Task: estimate the DFT (PBEsol) result for a Sb-for-Mg substitution (Sb$_{\mathrm{Mg}}$) in MgTe [I4/mmm] (under +1.5% of biaxial strain in the (001) plane, 12.5% Sb).
Answer: length of lattice vector a 4.239 angstrom, unit-cell parameter c 5.956 angstrom, ⟨d⟩ from the doped site to its 6 NNs 3.037 angstrom and lattice volume change on a per-atom basis 1.602 %

Task: estimate the r2SCAN+D3(BJ) result for an As-for-Se substitution (As$_{\mathrm{Se}}$) in ordered AlTe$_{0.5}$Se$_{0.5}$ [P6$_{3}$mc] (1 in 8).
Answer: length of lattice vector a 3.933 angstrom, unit-cell parameter c 16.59 angstrom, ⟨d⟩ from the doped site to its 3 NNs 2.436 angstrom and lattice volume change on a per-atom basis -1.181 %

Task: estimate the DFT (PBEsol) result for HfC [Immm].
Answer: length of lattice vector a 3.256 angstrom, b-axis length 3.257 angstrom, unit-cell parameter c 4.605 angstrom, ρ$_{calc}$ 12.96 g/cc, mean nearest-neighbor separation 2.302 angstrom and mean bond length at the Hf site for 6-fold coordination 2.303 angstrom
In experiments on HfC (face-centred cubic, Fm-3m), the density is 12.7 g/cm³ (theoretical density).

Task: estimate the DFT (PBEsol) result for an As-for-Si substitution (As$_{\mathrm{Si}}$) in Cu$_{2}$LaSi$_{2}$ [I4/mmm] (1 in 10).
Answer: length of lattice vector a 4.113 angstrom, unit-cell parameter c 9.870 angstrom, ⟨d⟩ from the doped site to its 5 NNs 2.510 angstrom and lattice volume change on a per-atom basis 0.575 %

Q: What does DFT (PBEsol) give for PdPtW [Imm2]?
A: The length of lattice vector a is 2.756 angstrom, the b-axis length is 3.921 angstrom, the unit-cell parameter c is 8.203 angstrom, the ρ$_{calc}$ is 18.18 g/cc, the mean nearest-neighbor separation is 2.709 angstrom and the shortest nearest-neighbor distance is 2.693 angstrom.

Task: estimate the r2SCAN meta-GGA result for a Ge-for-As substitution (Ge$_{\mathrm{As}}$) in ordered Ga$_{0.5}$Al$_{0.5}$P$_{0.5}$As$_{0.5}$ [P3m1] (1 in 9).
Answer: length of lattice vector a 3.918 angstrom, unit-cell parameter c 6.502 angstrom, ⟨d⟩ from the doped site to its 4 NNs 2.425 angstrom and lattice volume change on a per-atom basis 0.188 %

Q: What does DFT (PBE) give for Cd$_{2}$Ba$_{3}$As$_{4}$ [C2/m]?
A: The length of lattice vector a is 17.25 angstrom, the b-axis length is 4.648 angstrom, the unit-cell parameter c is 7.406 angstrom, the ρ$_{calc}$ is 5.652 g/cc, the mean nearest-neighbor separation is 2.924 angstrom and the β angle of the conventional unit cell is 112.1 °.
In the lab, it shows a = 17.089, b = 4.608, c = 7.304 Å (single crystal, 296 K, single-crystal X-ray diffraction, on the paper's own axes).

Task: estimate the DFT (PBE) result for CoRu [P$\bar{3}$m1].
Answer: length of lattice vector a 2.656 angstrom, unit-cell parameter c 8.182 angstrom, ρ$_{calc}$ 10.63 g/cc, mean nearest-neighbor separation 2.514 angstrom and shortest nearest-neighbor distance 2.454 angstrom

Task: estimate the PBE+D3(BJ) result for a P-for-Te substitution (P$_{\mathrm{Te}}$) in tetradymite-type Sb$_{2}$SeTe$_{2}$ (under +2% of biaxial strain in the (0001) plane, 12.5% P).
Answer: length of lattice vector a 4.272 angstrom, unit-cell parameter c 27.98 angstrom, ⟨d⟩ from the doped site to its 3 NNs 2.673 angstrom and lattice volume change on a per-atom basis -2.387 %

Task: estimate the DFT (PBE) result for GaPt [P2$_{1}$3].
Answer: length of lattice vector a 4.972 angstrom
As measured, it has a = 4.91 Å (FeSi type, X-ray diffraction).

Task: estimate the DFT (PBEsol) result for a N-for-O substitution (N$_{\mathrm{O}}$) (site 5 of 5) in TiSiO$_{4}$ [C2] (4.17% N).
Answer: length of lattice vector a 5.611 angstrom, b-axis length 9.682 angstrom, unit-cell parameter c 9.088 angstrom, ⟨d⟩ from the doped site to its 2 NNs 1.786 angstrom and lattice volume change on a per-atom basis 0.361 %

Task: estimate the DFT-LDA result for a Hf-for-Nb substitution (Hf$_{\mathrm{Nb}}$) in D022 Al$_{3}$Nb (1 in 9).
Answer: length of lattice vector a 3.806 angstrom, unit-cell parameter c 8.552 angstrom, ⟨d⟩ from the doped site to its 12 NNs 2.819 angstrom and lattice volume change on a per-atom basis 0.858 %